DFT results

InAlP2 (P-4m2) by PBEsol (remark: without LO-TO splitting) => maximum zone-center phonon frequency (no LO-TO splitting) 413 cm⁻¹
RuNiCl6, sheet, -0.5% biaxial strain in its plane by MACE-MPA-0 (machine-learned potential) (remark: without LO-TO splitting) => maximum zone-center phonon frequency (no LO-TO splitting) 307 cm⁻¹
NaLiY2S4 (Cm) by SevenNet-l3i5 (machine-learned potential) => formation energy -1.8 eV atom⁻¹
zinc-blende CdTe (F-43m), +2.4% biaxial strain in the (001) plane by PBE => volume 37 A^3/atom; vs observed: unstrained CdTe (F-43m): volume 34.01 Å³/atom (diffraction)
ZrN (Fm-3m), using the InN cell parameters by PET-MAD-S 1.6 (machine-learned potential) => polycrystalline P-wave velocity 7.226 km/s, transverse acoustic velocity vT in polycrystalline form 4.231 km/s, Debye temperature derived from elastic moduli 600.3 K; vs observed: unstrained ZrN (B1, Fm-3m): Debye temperature 515 K (calorimetric, computed per mole of metal atoms only, low-temperature specific heat)
Zr2TiSnTe8 (P2/m), uniaxially strained by +1% along [100] by PBE+D3(BJ) => volume 29 A^3/atom
Sc5YN6 (C2/m), +2% uniaxial strain along [100] by PBEsol => d_max from Y to its first coordination shell 2.376 Å, average strain perpendicular to the loading direction -0.383 %
BiSe (P2_1/c) by r2SCAN+D4 (remark: doubtful: it relaxed to a cell whose proportions differ from the given one's by over 8%) => volume 32 A^3/atom; vs observed: BiSe (Fm-3m): volume 26.87 Å³/atom (diffraction)
Li4BaSe2I2 (P4/mmm) by PBEsol => compression modulus 23 GPa
GeSi2O6 (C222), under biaxial strain of +1.2% in the (100) plane by PET-OMat-S+D3(BJ) (machine-learned potential) => E_strained − E_unstrained 2.194 meV/atom, mean in-plane normal stress in the tension-positive convention 2.006 GPa
cubic HgTe (F-43m) by PBEsol => arithmetic mean of the Voigt and Reuss shear moduli 14.27 GPa, aggregate Young's modulus Y (VRH) 38.44 GPa, C11 52.54 GPa, C12 36.54 GPa, C44 21.01 GPa, Hill-averaged Poisson ratio 0.347; vs observed: shear modulus 14.6 GPa (290 K, Hill average from single-crystal stiffnesses), Young's modulus 39.4 GPa (290 K, Hill average from single-crystal stiffnesses), C11 54.8 GPa (zincblende, 290 K), C12 38.1 GPa (zincblende, 290 K), C44 20.4 GPa (single crystal, 290 K), Poisson's ratio 0.344 (isotropic average of measured elastic constants)
Sc3GaC (Pm-3m) by PET-OMAD-S (machine-learned potential) => compression modulus 97 GPa
TiWO5 (Pmc2_1), under biaxial strain of -2% in the (001) plane by PBE => a-axis length 3.422 Å, unit-cell edge length b 5.462 Å, c 12.01 Å, ρ_calc 4.610 g cm⁻³, mean nearest-neighbour (NN) spacing 1.818 Å, shortest W–neighbor distance in the first coordination shell 1.752 Å
GeBr4 (P-43m), under biaxial strain of +4.5% in the (001) plane by LDA => electron band mass 0.40 mₑ
Ti2RuAl3 (I-4m2), under biaxial strain of -1.2% in the (001) plane by PBEsol => a-axis length 3.976 Å, c 22.93 Å, ρ_calc 5.089 g cm⁻³, mean nearest-neighbour (NN) spacing 2.666 Å, shortest Al–neighbor distance in the first coordination shell 2.593 Å, d_max from Al to its first coordination shell 2.911 Å
wurtzite BN, uniaxially strained by +2% along [1-100] by LDA => average strain perpendicular to the loading direction -0.187 %